| formula | symmetry | case | functional | remark | result | experiment |
|---|---|---|---|---|---|---|
| rhombohedral calcium silver phosphide (CaAg₄P₂) | R-3m, No. 166 | - | r2SCAN | - | D(E) averaged from about 0.2 eV below to about 0.2 eV above EF 0.076 states/eV per atom | - |
| LuAlTa2O8 | P2 | - | PBEsol | - | computed band gap Eg 3.60 eV | - |
| tetragonal strontium manganese phosphide (SrMnP) | P4/nmm, No. 129 | pressurized to 3 GPa | LDA | - | D(E) averaged from about 0.2 eV below to about 0.2 eV above EF 0.757 states/eV per atom; spin polarization near EF -38.94 %; largest on-site spin moment 1.299 μB; magnetocrystalline anisotropy energy (MAE, easy axis positive) 0.094 meV/atom; uniaxial magnetocrystalline anisotropy constant Ku (positive for easy axis) 0.770 MJ/m³; orbital magnetic moment of the most magnetic element 0.025 μB | - |
| tetragonal K₂Sc₂As₂O | I4/mmm, No. 139 | - | rev-vdW-DF2 | - | D(E) averaged from about 0.2 eV below to about 0.2 eV above EF 0.157 states/eV per atom | - |
| tetragonal intermetallic Zn₅Cu | P4/mmm, No. 123 | at the lattice parameters of Ag₅Cu | PBEsol | - | D(E) averaged from about 0.2 eV below to about 0.2 eV above EF 0.358 states/eV per atom; c11 11.42 GPa; c12 64.90 GPa; c13 34.21 GPa; c33 34.76 GPa; c44 -58.25 GPa | - |
| trigonal TiZr₃SSe₇ | P3m1, No. 156 | +2.4% (0001) biaxial strain | HSE06+D3 | - | V/N 25.6 Å³ per atom | - |
| NaAu3ZrTe4 | P-42m | -1.2% biaxial strain in the (100) plane | HSE06 | - | computed minimum vertical band gap 1.431 eV; harmonic mean of the directional hole effective masses 0.524 m_0; E_strained − E_unstrained 1.757 meV/atom; average in-plane stress (tensile positive) -0.772 GPa | - |
| monoclinic Na₆AsPS₈ | Pm, No. 6 | +2% [001] uniaxial strain, lateral dimensions fixed | vdW-DF-cx | doubtful | electron effective mass 1.98 m_0 | - |
| GaScAl2N4 | I-4m2 | - | HSE06 | - | V/N 9.4 Å³ per atom | - |
| InGaAlSb3 | Cm | -3% uniaxial strain along [001] | GW (G0W0 from r2SCAN) | doubtful: the k-mesh, or the interpolation on it, may be too coarse | computed minimum vertical band gap 1.096 eV | - |
| TaMoRuCo5 | Pmm2 | - | r2SCAN+rVV10 | - | D(E) averaged from about 0.2 eV below to about 0.2 eV above EF 0.734 states/eV per atom | - |
| Cu2ZnSnS4 | Fmm2 | - | r2SCAN | - | calculated density 4.605 g/cm^3; mean nearest-neighbour distance 2.320 Å | Cu2ZnSnS4 (tetragonal, I-4): density 4.6 g/cm³ |
| tetragonal intermetallic Ta₂Ag₃ | I4/mmm, No. 139 | at the lattice parameters of Ta₂Cu₃ | PBEsol | - | D(E) averaged from about 0.2 eV below to about 0.2 eV above EF 0.621 states/eV per atom | - |
| trigonal magnesium tin sulfide (Mg₂SnS₄) | P-3m1, No. 164 | - | LDA | - | ΔEf -1.09 eV/atom | - |
| tetragonal intermetallic Mn₃Pd₅ | P4/mmm, No. 123 | FM spin arrangement | BEEF-vdW | - | D(E) averaged from about 0.4 eV below to about 0.4 eV above EF 0.487 states/eV per atom; spin polarization near EF -22.95 %; largest on-site spin moment 3.966 μB | Mn3Pd5 (orthorhombic, Cmmm): ordered moment 4.2 μB (powder, for Mn, one of two inequivalent Mn sites, neutron diffraction) |
| rhombohedral C₅As₄ | R3c, No. 161 | - | HSE06+D3(BJ) | - | V/N 21.3 Å³ per atom | - |
| orthorhombic zirconium aluminum phosphide (Zr₃AlP) | Cmcm, No. 63 | - | PBEsol | - | ΔEf -0.79 eV/atom | - |
| Ir8Ag | I4/mmm | - | HSE06 | - | V/N 14.7 Å³ per atom | - |
| trigonal GaGeP | P3m1, No. 156 | - | OFR2 | - | optical absorption threshold at 10 per micron 2.112 eV; power reflection coefficient at 589 nm 41.92 %; refractive index at 589 nm 4.627; Im(ñ) at 589 nm 0.449; refractive index at 193 nm 1.093; Im(ñ) at 193 nm 2.703 | - |
| rhombohedral Ca₄Ni₄Si₃Ge | R3, No. 146 | - | r2SCAN | - | calculated density 3.988 g/cm^3; mean nearest-neighbour distance 2.451 Å; cell parameter a 8.670 Å; cell parameter along the c axis 10.59 Å; average Ni-site bond length (3 nearest neighbors) 2.213 Å | - |
| triclinic CsPbInBr₅Cl | P1, No. 1 | pressurized to 3 GPa | PBEsol+D3 | - | electron effective mass 0.62 m_0 | - |
| tetragonal nickel lithium phosphide (Ni₅LiP) | P4/mmm, No. 123 | uniaxially strained by +3% along [110] | PBEsol | - | net magnetic moment μ 0.06 Bohr magnetons per atom | - |
| Co3GaAl2 | P4/mmm | - | PBEsol | - | V/N 11.3 Å³ per atom | - |
| orthorhombic lanthanum indium calcium telluride (LaInCaTe₃) | Cmcm, No. 63 | - | PET-OMat-S (machine-learned potential) | - | lowest optical-branch frequency at the BZ center (negative for an imaginary mode) -39.67 cm^-1 | - |
| Al2In2NPAs2 | Amm2 | - | r2SCAN | - | V/N 21.3 Å³ per atom | - |
| monoclinic InGaNAs | Cm, No. 8 | - | PBEsol | - | ΔEf -0.06 eV/atom | - |
| tetragonal cesium potassium manganese oxide (CsK₂MnO₄) | I-42m, No. 121 | - | PBEsol | - | ΔEf -1.74 eV/atom | - |
| rhombohedral scandium iridium oxide (Sc₃IrO₆) | R-3, No. 148 | +1% (0001) biaxial strain | SevenNet-l3i5 (machine-learned potential) | - | E_strained − E_unstrained 1.437 meV/atom; average in-plane stress (tensile positive) 1.880 GPa | - |
| distorted-rutile NbO₂ | I4₁/a, No. 88 | - | HSE06 | - | computed minimum vertical band gap 1.605 eV; arithmetic mean of the Voigt and Reuss shear moduli 99.71 GPa; polycrystalline Young's modulus (Hill) 263.2 GPa; c11 430.1 GPa; c12 108.4 GPa; c13 176.6 GPa | shear modulus 97.19 GPa (tetragonal, 296 K, Hill average from single-crystal constants, ultrasonic pulse), C11 433 GPa (295 K, ultrasonic velocities), C12 93 GPa (single crystal, 293 K), C13 171 GPa (low-temperature phase (distorted rutile), single crystal, low temperature) |
| tetragonal intermetallic Ti₂Nb₃Ru₅ | P4/mmm, No. 123 | - | HSE06 | without LO-TO splitting | ω_max(Γ) 310 cm^-1 | - |
| rhombohedral intermetallic Cu₄Al | R-3m, No. 166 | sheared by +1.8% between the [0001] and [11-20] axes | PBEsol | - | computed band gap Eg 0.00 eV | - |
| tetragonal magnesium tin zinc oxide (Mg₃Sn₂ZnO₆) | P4mm, No. 99 | pressurized to 6 GPa | HSE06+D3 | - | V/N 13.6 Å³ per atom | - |